First-principles data

LaRu2SiAs [#107] / DFT (r2SCAN) / mean atomic volume 18 Å3/atom
Hg3PClI2 [#6] / DFT (LDA) / mean atomic volume 29 Å3/atom
CrIr3 [#221], +1.5% biaxial strain in the (110) plane / PET-OMat-S (machine-learned potential) / mean atomic volume 14 Å3/atom
HfSe2Br2 [#2] / DFT (LDA) / mean atomic volume 25 Å3/atom
Ga2Se2Te [#109], +3% biaxial strain in the (100) plane / PET-OMat-S (machine-learned potential) / mean atomic volume 32 Å3/atom [lab value: unstrained Ga2Se2Te (I41md): volume 28.26 Å³/atom (diffraction)]
CaO2 [#71] / DFT (r2SCAN) / mean atomic volume 13 Å3/atom
Au3In [Pmmn], at 3 GPa / rMS-RPBEl / mean atomic volume 18 Å3/atom [lab value: Au3In (Pmmn) at ambient pressure: volume 17.98 Å³/atom (diffraction)]
Pb3GeO [#74] / HSEsol+SOC / mean atomic volume 23 Å3/atom
Pb5SnS2Te4 [Pm] / PET-OMAD-S (machine-learned potential) / mean atomic volume 30 Å3/atom
CrSi2 [#70], +1% biaxial strain in the (001) plane / revM06 / mean atomic volume 12 Å3/atom [lab value: unstrained CrSi2 (P6422): volume 12.02 Å³/atom (diffraction)]
IrRhPt10 [I4/mmm], +3% biaxial strain in the (001) plane / DFT (r2SCAN) / mean atomic volume 15 Å3/atom
LaPtSbO6 [#149], -0.8% biaxial strain in the (0001) plane / DFT (PBEsol) / mean atomic volume 14 Å3/atom